NdNi4B (P6/mmm): calculated and measured properties

Lattice constant a
- calculated, DFT-PBE: 5.049 Å
- measured: 5.054 Å (298 K)
- measured: 5.043 Å (298 K)

Volume
- calculated, DFT-PBE: 12.84 Å³/atom
- calculated, DFT (r2SCAN): 12.59 Å³/atom
- measured: 12.74 Å³/atom (diffraction)

Lattice constant c
- calculated, DFT-PBE: 6.978 Å
- measured: 6.941 Å (298 K)
- measured: 6.969 Å (298 K)